Computed values

Calculations on Zr4CAs4 [I4/mmm] with GGA-PBEsol (remark: without LO-TO splitting) yield a highest Γ-point phonon frequency of 370 cm-1.
With bond-order (force field), we obtain for Cd3SeTe2 [P3m1] (-3.6% uniaxial strain along [0001]) (remark: without LO-TO splitting) a highest Γ-point phonon frequency of 214 cm-1.
With MACE-MPA-0 (machine-learned potential), we obtain for copper manganese titanium sulfide (Cu2MnTiS4) [I-42m] (remark: not the ground state; without LO-TO splitting) a highest Γ-point phonon frequency of 371 cm-1.
With DFT-LDA, we obtain for cubic K3Bi [Fm-3m] (remark: without LO-TO splitting) a highest Γ-point phonon frequency of 119 cm-1.
When BaF2 (fluorite, Fm-3m) is measured, the highest zone-centre phonon is 240.9 cm⁻¹ (single crystal, 300 K, Raman spectroscopy). With vdW-DF, we obtain for orthorhombic BaF2 [Pnma] (remark: without LO-TO splitting) a highest Γ-point phonon frequency of 326 cm-1.
With DFT-LDA, we obtain for intermetallic Au3CdSn [P3m1] (remark: without LO-TO splitting) a highest Γ-point phonon frequency of 177 cm-1.
With GFN1-xTB (tight binding), we obtain for titanium nitride (TiN) (+2.25% biaxial strain in the (001) plane) (remark: without LO-TO splitting) a highest Γ-point phonon frequency of 334 cm-1.
Calculations on sodium magnesium zinc arsenide (Na2MgZnAs2) [P-4m2] (+1% biaxial strain in the (001) plane) with PET-MAD-S 1.6 (machine-learned potential) (remark: without LO-TO splitting) yield a highest Γ-point phonon frequency of 309 cm-1.
Calculations on CdZn2S2Te [P3m1] with PET-OMat-S (machine-learned potential) (remark: without LO-TO splitting) yield a highest Γ-point phonon frequency of 314 cm-1.
With GGA-PBE, we obtain for ordered HgS0.6Te0.4 [R3m] (remark: without LO-TO splitting) a highest Γ-point phonon frequency of 249 cm-1.
Calculations on a sheet of WMoS4 with PET-OMat-S+D3(BJ) (machine-learned potential) (remark: without LO-TO splitting) yield a highest Γ-point phonon frequency of 455 cm-1.
With MACE-MPA-0 (machine-learned potential), we obtain for Sn2GeSiO8 [Cmmm] (remark: without LO-TO splitting) a highest Γ-point phonon frequency of 780 cm-1.